Calculated properties

According to r²SCAN, B2 AuZn has a cell volume per atom of 15.7 Å^3/atom. When it is measured, the volume is 16.23 Å³/atom (diffraction).
According to r2SCAN+D3(BJ), wurtzite AlP (P63mc) (at 1 GPa) has a cell volume per atom of 20.1 Å^3/atom.
According to MACE-MPA-0 (machine-learned potential), Sc₂ZnO₄ (#227) has a cell volume per atom of 12.2 Å^3/atom.
According to GGA-PBE, MgTe₃ (#113) has a cell volume per atom of 35.9 Å^3/atom.
According to MACE-MPA-0 (machine-learned potential), CaTe (P63/mmc) has a cell volume per atom of 40.2 Å^3/atom. Measurements on CaTe (Fm-3m) find a volume of 31.93 Å³/atom (diffraction).
At the LDA level, Ca₃AsI₃ (#221) shows a cell volume per atom of 32.1 Å^3/atom.
At the MACE-MPA-0+D3(BJ) (machine-learned potential) level, YLuAl₂O₆ (#164) (uniaxial strain ∥ [0001]: +3.6%) shows a cell volume per atom of 11.6 Å^3/atom.
At the GGA-PBE level, GeSi₅ (#156) (2 GPa) shows a cell volume per atom of 20.4 Å^3/atom.
At the GGA-PBE level, TiBiRu2O6 (R3) shows a cell volume per atom of 12.0 Å^3/atom.
According to optB88-vdW, cubic SrTiO3 (Pm-3m) has a cell volume per atom of 12.1 Å^3/atom. In the lab, it shows a volume of 11.91 Å³/atom (diffraction).
According to GGA-PBEsol, ScIn₂AlO₆ (#146) has a cell volume per atom of 11.3 Å^3/atom.
According to SevenNet-l3i5 (machine-learned potential), GaAlAsSb (#160) has a cell volume per atom of 27.2 Å^3/atom.